{"compound": "Cd3HgSb4As2P2", "space_group": "Cm", "method": "MACE-MPA-0 (machine-learned potential)", "transverse wave speed c_T in a polycrystalline solid [km/s]": 0.994, "Debye temperature from elastic constants [K]": 111.4}
{"compound": "TiRu7", "space_group": "Fm-3m", "method": "r²SCAN", "remark": "doubtful", "electronic density of states near the Fermi level (within about 0.2 eV) [states/eV per atom]": 1.053}
{"compound": "Ti2MoAlC2", "space_group": "P3m1", "method": "r2SCAN+rVV10", "theoretical band gap [eV]": 0.0}
{"compound": "Ga2Al4P5As", "space_group": "P3m1", "method": "DFT-LDA", "directional harmonic mean hole mass ⟨1/m_h*⟩⁻¹ [m₀]": 0.342}
{"compound": "PdPtF6", "space_group": "R-3", "system": "+1% uniaxial deformation along [0001]", "method": "MACE-MPA-0 (machine-learned potential)", "V/N [Å3/atom]": 15, "measured": "unstrained PdPtF6 (R-3): volume 13.11 Å³/atom (diffraction)"}
{"compound": "SnPtGe", "space_group": "F-43m", "method": "HSE", "E_f [eV atom⁻¹]": -0.4}
{"compound": "Bi2O3", "space_group": "R-3c", "method": "rSCAN", "theoretical band gap [eV]": 2.7, "measured": "Bi2O3 (α, monoclinic, P21/c): band gap 2.8 eV"}
{"compound": "Zr2CO", "space_group": "R3m", "method": "revTPSS", "electronic density of states near the Fermi level (within about 0.2 eV) [states/eV per atom]": 0.163, "mean carrier speed at the Fermi energy [10⁵ m/s]": 4.195}
{"compound": "YSeF (yttrium selenide fluoride)", "space_group": "P63mc", "method": "GGA-PBEsol", "bulk modulus B [GPa]": 75}
{"compound": "Ba2AgO3", "space_group": "Immm", "method": "GGA-PBEsol", "electronic density of states near the Fermi level (within about 0.2 eV) [states/eV per atom]": 0.105, "VRH shear modulus G [GPa]": 39.89, "aggregate Young's modulus Y (VRH) [GPa]": 103.9, "isotropic Poisson ratio (VRH)": 0.303, "v_L (polycrystal) [km/s]": 4.570, "transverse wave speed c_T in a polycrystalline solid [km/s]": 2.431}
{"compound": "MgZnTe2", "space_group": "P-4m2", "system": "biaxial ε_∥ = -1.5%, (001) plane", "method": "r2SCAN+D4", "lowest zone-centre optic mode frequency (negative when imaginary) [1/cm]": 42.54, "direction-averaged optical dielectric constant": 6.241, "directionally averaged long-wavelength refractive index": 2.498, "linear birefringence (e-ray index minus o-ray index)": -0.025}
{"compound": "Zr2MoPd", "space_group": "P4/mmm", "method": "GGA-PBEsol", "bulk modulus B [GPa]": 158}